DFT (PBEsol) run on CsNa₂H₂F (Immm), neutral sodium vacancy (VNa), 30-atom supercell (remark: doubtful: the moment doesn't fit the electron count, so bands are partly filled on this k-mesh) finished: calculated largest energy gap near the Fermi level = 2.822 eV, calculated E_gap (HOMO-LUMO) = 0.000 eV
DFT (r2SCAN) run on K₂Li₂ThS₄ (C2/m), phosphorus at the sulfur position (PS) (next to 1 Li), sublattice concentration 1/16 finished: calculated largest energy gap near the Fermi level = 1.737 eV, calculated E_gap (HOMO-LUMO) = 0.557 eV
DD-PBE0 run on monoclinic La₂SiO₅ finished: calculated largest energy gap near the Fermi level = 7.200 eV, calculated E_gap (HOMO-LUMO) = 7.200 eV [experiment: optical gap 4.94 eV (undoped, indirect Tauc plot, diffuse reflectance)]
hybrid DFT (HSE06) run on Ba₃Sc₂WO₉ (P-3m1), neutral oxygen vacancy (VO) (next to 1 W), 30-atom supercell finished: calculated largest energy gap near the Fermi level = 2.199 eV, calculated E_gap (HOMO-LUMO) = 0.819 eV, cell spin magnetic moment = 0.000 μB, largest on-site spin moment = 0.256 μB
hybrid DFT (HSE06) run on Cs₂Ni₃S₄ (P6₃/mmc) finished: calculated largest energy gap near the Fermi level = 2.411 eV, calculated E_gap (HOMO-LUMO) = 2.411 eV
hybrid DFT (HSE06) run on β-As2Te3 (R-3m), Li substituting for Te (3-fold site), 1 in 21 finished: calculated largest energy gap near the Fermi level = 0.375 eV, calculated E_gap (HOMO-LUMO) = 0.000 eV [experiment: undoped As2Te3 (amorphous): optical gap 0.83 eV (298 K, from (αħω)^1/2 extrapolation)]
hybrid DFT (HSE06) run on TlCr₅Se₈ (P-1), titanium at the chromium position (TiCr) (site 1 of 3), sublattice concentration 1/10 (remark: doubtful) finished: calculated largest energy gap near the Fermi level = 0.826 eV
r²SCAN+D3(BJ)-ATM run on H₆AlO₄I (C2/c), selenium at the iodine position (SeI), sublattice concentration 1/4 finished: calculated largest energy gap near the Fermi level = 3.121 eV, calculated E_gap (HOMO-LUMO) = 0.922 eV
GW (G0W0 from r²SCAN) run on Li₃IrO₄ (P-1) (remark: doubtful) finished: calculated largest energy gap near the Fermi level = 2.009 eV
hybrid DFT (HSE06) run on scheelite-type BaWO₄ (I4₁/a), cesium at the barium position (CsBa), sublattice concentration 1/4 finished: calculated largest energy gap near the Fermi level = 5.396 eV, calculated E_gap (HOMO-LUMO) = 0.476 eV, cell spin magnetic moment = 1 μB, largest on-site spin moment = 0.253 μB
hybrid DFT (HSE06) run on Ca2Ti3O8 (C2/m) finished: calculated largest energy gap near the Fermi level = 4.413 eV, calculated E_gap (HOMO-LUMO) = 4.413 eV
TASK run on tausonite (SrTiO₃), scandium at the strontium position (ScSr), sublattice concentration 1/8 finished: calculated largest energy gap near the Fermi level = 2.860 eV, calculated E_gap (HOMO-LUMO) = 0.000 eV [experiment: undoped SrTiO3 (Pm-3m): band gap 3.2 eV (bulk)]
DFT (PBEsol) run on scheelite-type ScVO₄ (I4₁/a), tin at the vanadium position (Sn(V)), sublattice concentration 1/10 finished: calculated largest energy gap near the Fermi level = 2.364 eV, calculated E_gap (HOMO-LUMO) = 0.000 eV [experiment: undoped ScVO4 (I41/amd): optical gap 3.49 eV (77 K, lowest band of the luminescence excitation spectrum)]
hybrid DFT (HSE06) run on InGaAl₄As₆ (P3m1), selenium at the arsenic position (SeAs) (site 1 of 6), sublattice concentration 1/24 finished: calculated largest energy gap near the Fermi level = 1.090 eV, calculated E_gap (HOMO-LUMO) = 0.000 eV
DFT (r2SCAN) run on La4N2O3 (C2/m), neutral La vacancy (6-fold site), 45-atom cell finished: calculated largest energy gap near the Fermi level = 1.338 eV, calculated E_gap (HOMO-LUMO) = 0.363 eV
HSE06+D3(BJ) run on Ga8TeSe5S2 (P1) finished: calculated largest energy gap near the Fermi level = 1.385 eV, calculated E_gap (HOMO-LUMO) = 1.385 eV